Simulation summary

* ScRuNiGa in F-43m, on the lattice of ScRuNiAl: r²SCAN+rVV10 total magnetic moment per atom 0.00 μ_B/atom
* TaCo2In in Fm-3m, on the lattice of TaRu2In: LDA total magnetic moment per atom 0.47 μ_B/atom
* CrMo2Fe6Si3 (chromium molybdenum iron silicide) in Immm: GGA-PBEsol total magnetic moment per atom 0.46 μ_B/atom
* FeGa2Al6 in P-62m: HISS total magnetic moment per atom 0.06 μ_B/atom
* intermetallic YNi2Al3 in P6/mmm, same cell size and shape as YPd2Al3: LDA (VWN) total magnetic moment per atom 0.00 μ_B/atom
* intermetallic Cu2NiCo in P4/mmm: HSE total magnetic moment per atom 0.83 μ_B/atom
* NbNiCo4 in F-43m: WC total magnetic moment per atom 0.62 μ_B/atom
* Gd3Rb2TlS6 in C2/m: GGA-PBEsol total magnetic moment per atom 1.75 μ_B/atom
* L12 FePd3 in Pm-3m: GGA-PBEsol total magnetic moment per atom 1.07 μ_B/atom [experiment: saturation moment per atom = 1.1 μB (Cu3Au type, polycrystal, atomically ordered, extrapolated to 0 K, magnetisation)]
* intermetallic Mn2CoSn in F-43m, (111) plane strained biaxially by +1%: r²SCAN (remark: doubtful: a reported test of magnetic order or of stability may not show what is said of it) total magnetic moment per atom 2.25 μ_B/atom [experiment: unstrained Mn2CoSn (F-43m): saturation moment per atom = 0.745 μB (polycrystal, 5 K, SQUID)]
* intermetallic MnFe2Pb3 in Cmmm: HSE03 total magnetic moment per atom 1.59 μ_B/atom
* NbMoSeTe3 in P3m1, +1.5% biaxial strain in the (0001) plane: rVV10 (remark: doubtful: two programs disagree under rVV10) total magnetic moment per atom 0.10 μ_B/atom
* intermetallic MgCo2Al3 in P4/mmm, same cell size and shape as MgRu2Al3: HSE total magnetic moment per atom 0.31 μ_B/atom
* FeZnP2O7 in P1: GGA-PBEsol total magnetic moment per atom 0.36 μ_B/atom
* intermetallic RhAu in I4_1/amd: r²SCAN total magnetic moment per atom 0.55 μ_B/atom
* Co2LaSiAs in I4mm: r²SCAN+SOC total magnetic moment per atom 0.34 μ_B/atom